DFT results

Calculations on PbSc2Se4 (Pnma) with r2SCAN, of the electrons alone, at long wavelengths yield a birefringence of 0.052 and a refractive index of 3.169.

With PBEsol, we obtain for Ti3N2 (Immm) a magnetic moment of 0.00 μB per atom.

Calculations on Li6Au7Al16 (Fm-3m) with PBEsol yield a magnetic moment of 0.00 μB per atom.

With r2SCAN+rVV10, we obtain for Ca2LuBiO6 (R-3) (remark: without LO-TO splitting) a highest zone-center phonon of 672 cm⁻¹.

Calculations on PbBi2O6 (P-31m) with r2SCAN+rVV10 yield a volume of 15.8 Å³ per atom.

With r2SCAN+rVV10, we obtain for Li2HgBi (Fm-3m) a volume of 20.1 Å³ per atom.

Calculations on TlSbS2 (thallium antimony sulfide) (C2/c) with HSE06 yield a volume of 30.1 Å³ per atom. In the lab, TlSbS2 (P-1) shows a volume of 26.66 Å³/atom (diffraction).

With r2SCAN+rVV10 with independent particles and r2SCAN+rVV10's gap, at 2000 nm, we obtain for KTlTe3 (Cc) (gap: own, wavelength: 2000, thickness: 500) a refractive index at 2000 nm of 3.82 and a birefringence at 2000 nm of 0.996.

With r2SCAN+rVV10, we obtain for LiScNi2Sb2 (P-4m2) a density of 6.38 g/cm³, a cohesive energy of 4.17 eV/atom and a states at Fermi level of 0.484 per eV per atom.

Calculations on BaPb2P2 (R-3m) with r2SCAN yield a density of 6.62 g/cm³, an energy above competing phases of -40 meV/atom and a cohesive energy of 3.53 eV/atom.

Calculations on PbHSCl (C2/m) with r2SCAN+rVV10 yield a field gradient Vzz at Cl of 5.48 10²¹ V/m², an asymmetry η of the gradient at Cl of 0.03, a quadrupole resonance frequency of ³⁵Cl of 5.41 MHz and a quadrupole coupling of ³⁵Cl of 10.82 MHz.

Calculations on Zr2AsP (R-3m) with linear response in PBEsol yield an electron-phonon coupling λ of 0.46.